DFT results

Crystal & Symmetry & System & Functional & Theoretical lowest direct bandgap [eV] & experiment \\
\hline
MgHg$_2$SeTe$_2$ (0 1 0) & Cm & slab thickness = 6.8 Å & HISS+SOC & 2.187 & - \\
Mg$_3$ZnO$_4$ (1 0 0) & P4/nmm & slab thickness = 6.0 Å & rVV10 & 1.143 & - \\
HgAsP (11-20) & R3m & slab thickness = 5.2 Å & HSE & 1.642 & - \\
InGaS$_3$ & Cmc2$_1$ & - & HSE06+D3(BJ) & 2.958 & InGaS3 (P61): band gap = 2.73 eV (imaging spectroscopic ellipsometry) \\
Cd$_3$ZnS$_3$Te (0 1 0) & Cm & slab thickness = 8.3 Å & HSE & 2.686 & - \\
Sr2CN2F2 & P-3m1 & (11-20) surface, 6.0 Å film & HSE & 3.475 & - \\
BeZnTe$_2$ (0 1 0) & Cm & slab thickness = 6.2 Å & HSE & 2.413 & - \\
Al$_4$PAsSb$_2$ (11-20) & P3m1 & slab thickness = 4.1 Å & HISS & 2.762 & - \\
Si2GeSn & Fmm2 & (010) surface, 9.7 Å film, hydrogen-capped & HSE & 1.494 & - \\
CsCl$_2$ (1 1 0) & I4/mmm & slab thickness = 10.0 Å & HSE & 4.024 & - \\
In$_2$B$_2$PAs$_3$ (0 1 0) & Cm & slab thickness = 9.3 Å & HSE & 1.068 & - \\
Rb$_2$MgHF$_3$ & - & slab model of the (100) surface, thickness ≈ 10 Å, indexed as {100} in the underlying tetragonal cell & HSEsol & 4.704 & - \\
InRhO3 & Pnma & (001) surface, 7.9 Å film & HSE03 & 1.877 & - \\
Bi$_2$Te$_2$Se & P2$_1$/m & - & SCAN & 0.566 & Bi2Te2Se (R-3m): band gap = 0.29 eV (maximum of Bi2Te3-Bi2Se3 alloy series, near this composition) \\
MgC$_2$ (magnesium acetylide) & P4$_2$/mnm & - & r2SCAN+rVV10 & 3.195 & - \\
ScSeS & P-1 & - & LDA & 1.139 & - \\
Cs$_2$Po$_5$ (0 0 1) & C2/m & slab thickness = 10.6 Å & GGA-PBEsol & 0.311 & - \\
Zn4S3Te & R3m & (11-20) surface, 7.8 Å film & r2SCAN+D3(BJ)-ATM & 2.458 & - \\
BaAgSbSe$_3$ & P2$_1$/m & - & GGA-PBEsol & 0.735 & - \\
Ba$_2$SeH$_2$ (10-11) & P-3m1 & slab thickness = 6.9 Å & GGA-PBEsol & 2.207 & - \\
K3VO4 & I-42m & (100) surface, 11.1 Å film & HISS & 5.023 & - \\
KNaTeBr$_6$ & P312 & - & LDA & 2.536 & - \\
AgSeO3 & P-1, #2 & - & HSE12s & 0.867 & - \\
MgCu$_2$Se$_2$ (11-20) & R-3m & slab thickness = 15.7 Å & PBEsol+D3 & 0.644 & - \\